At the r2SCAN level, NiCoSrAs₂ (I4̄m2, No. 119) shows a volume dependence of the magnetic moment, ∂ln m/∂ln V of 0.29 and a bulk modulus B of 68.6 GPa.
At the r²SCAN+rVV10 level, BiPtTe (P3m1) shows a Bi 6s orbital occupancy per atom of 1.9, a bismuth 6s band centre (filled states only, Fermi level at zero) of -10.79 eV, a Bi 6p orbital occupancy per atom of 3.0, a bismuth 6p band centre (filled states only, Fermi level at zero) of -2.98 eV, a Pt 5d orbital occupancy per atom of 9.0 and a platinum 5d band centre (filled states only, Fermi level at zero) of -3.51 eV.
According to r2SCAN, SrNiIrAs2 (I-4m2) has a Ni 3d orbital occupancy per atom of 8.8, a nickel 3d band centre (filled states only, Fermi level at zero) of -2.43 eV, an Ir 5d orbital occupancy per atom of 8.0, an iridium 5d band centre (filled states only, Fermi level at zero) of -3.55 eV, an As 4s orbital occupancy per atom of 1.7 and an arsenic 4s band centre (filled states only, Fermi level at zero) of -12.02 eV.
At the r2SCAN level, Ga₄Hf₃ (Cmcm, No. 63) shows a mean atoms-in-molecules (AIM) basin volume for Hf of 16.1 Å^3 and a mean atoms-in-molecules (AIM) basin volume for Ga of 19.2 Å^3.
At the r2SCAN level, Al₄ScY (F4̄3m, No. 216) (remark: metallic, and in good metals electrons carry most of the heat) shows an electronic thermal conductivity κe at 300 K estimated using the Wiedemann-Franz law of 33 W/(m·K), a ratio of bulk modulus to shear modulus of 1.28, a speed of longitudinal sound waves of 7.22 km s⁻¹, a transverse acoustic velocity of 4.47 km s⁻¹, a vm of 4.93 km s⁻¹, a Debye temperature θD of 548 K and a κph,min of 1.3 W/(m·K).
According to r2SCAN, PtPdV (Cmcm, No. 63) has a maximum local spin magnetic moment μ_spin within a sphere of 1.36 Bohr magnetons.
According to r²SCAN shifted to the HSE06 gap, Ho₂S₃ (Pnma, No. 62) has a refractive index at 589 nm for light polarized along a of 2.91, a n (E ∥ b, λ = 589 nm) of 2.89 and an index of refraction for c-polarized light (589 nm) of 3.01.
When RuSrO3 (Pnma) is measured, the plasma energy is 3.41 eV (film, Drude-Lorentz fit to ellipsometry). At the r2SCAN level, tetragonal perovskite RuSrO₃ (I4/mcm, No. 140) shows a plasma energy ħω_p of 3.02 eV, a Fermi velocity vF (rms) of 4.42 ×10⁵ m/s, a ρ·λ of 24.7 ×10⁻¹⁶ Ω m², a minimum unscreened plasma frequency of 3.00 eV, a largest principal plasma frequency of 3.03 eV and a best-axis ρλ of 24.6 ×10⁻¹⁶ Ω m².
According to r2SCAN, Zn₃AuSr (I4mm, No. 107) has a DOS at the Fermi level (SOC included) of 0.50 per eV per atom.
According to r²SCAN+rVV10, SnHgRb₂Te₄ (I4̄2m, No. 121) has an average Bader charge of Rb of 0.78 e, an average Bader charge of Hg of 0.18 e, an average Bader charge of Sn of 0.82 e and an average Bader charge of Te of -0.64 e.
According to r²SCAN+U, NiCu₂AsO₆ (C2/c, No. 15) has an E(VB) − E(VB−1) in the spin channel of the valence-band maximum of 0.03 eV.
According to r2SCAN, Fe₂YSiP (I4mm, No. 107) has a phosphorus electric field gradient (Vzz) of 3.93 ×10²¹ V/m² and an EFG asymmetry parameter η at the P site of 0.28.
At the r2SCAN level, Ba2Ir5B4 (Fmmm) shows a 5d-projected local density of states at the Fermi level per eV per barium atom of 0.20, a 5d-projected local density of states at the Fermi level per eV per iridium atom of 0.35 and a 2p-projected local density of states at the Fermi level per eV per boron atom of 0.33.
According to r²SCAN+rVV10, UCrTl₂Se₄ (P2/m, No. 10) has a magnitude of the Cr spin magnetic moment with spin-orbit coupling of 3.35 Bohr magnetons, a magnitude of the U spin magnetic moment with spin-orbit coupling of 2.09 Bohr magnetons and a total spin mag. moment incl. SO coupling of 5.81 μB per formula unit.
According to r²SCAN+rVV10, BaK₂Rb₃Br₆ (C2/m, No. 12) has a formation enthalpy of -1.92 eV/atom.
At the r2SCAN level, PtScGe (P6̄2m, No. 189) shows a plasma energy ħω_p of 2.99 eV, a Fermi velocity vF (rms) of 4.66 ×10⁵ m/s, a ρ·λ of 26.8 ×10⁻¹⁶ Ω m², a minimum unscreened plasma frequency of 1.93 eV, a largest principal plasma frequency of 4.40 eV and a best-axis ρλ of 12.8 ×10⁻¹⁶ Ω m².
At the r2SCAN level, In₆Sc₅La (Immm, No. 71) shows a minimum Sc–In interatomic distance of 3.03 angstrom and a minimum La–In interatomic distance of 3.25 angstrom.
According to r2SCAN, Pt₆ZrHf (P6₃/mmc, No. 194) has a G-modulus of 111 GPa, an elastic modulus of 289 GPa, a Poisson coefficient of 0.30, a density ρ of 18.5 g/cm³, a bulk modulus B of 246 GPa and an AU of 0.07.
At the r2SCAN level, FePd8Pt2 (C2/m) shows a saturation magnetisation μ_0M_s of 0.48 T and a spin polarisation at the Fermi level of -47 %.
At the r²SCAN+U+rVV10 level, MgMnI4 (C2/m) shows a hole effective mass along the b axis of 0.40 mₑ, an effective mass of holes in a direction inclined at 21° to [101̄] of 8.9 mₑ and an effective mass of holes in a direction inclined at 22° to [101] of 26 mₑ.
At the r2SCAN level, Zn₂RhBa (Cmcm, No. 63) shows a barium electric field gradient (Vzz) of -10.3 ×10²¹ V/m², an EFG asymmetry parameter η at the Ba site of 0.85, an absolute value of the nuclear quadrupole coupling constant of barium of 58.5 MHz, a highest ν_NQR(Ba) of 32.6 MHz, a rhodium electric field gradient (Vzz) of 6.91 ×10²¹ V/m² and an EFG asymmetry parameter η at the Rh site of 0.19.
At the r2SCAN level, Al₇Ca₆O₁₆F (I4̄2d, No. 122) shows an in-plane (ab) electron effective mass of 0.56 mₑ and an electron mass parallel to the c-axis of 0.58 mₑ.
According to r2SCAN, Zn₅La₆Si (Cmmm, No. 65) has a plasma energy ħω_p of 2.54 eV, a Fermi velocity vF (rms) of 2.86 ×10⁵ m/s, a ρ·λ of 24.6 ×10⁻¹⁶ Ω m², a minimum unscreened plasma frequency of 2.23 eV, a largest principal plasma frequency of 2.76 eV and a best-axis ρλ of 22.1 ×10⁻¹⁶ Ω m².
At the r2SCAN level, NaSnBF₆ (P1, No. 1) shows a V/N of 13.7 A^3/atom.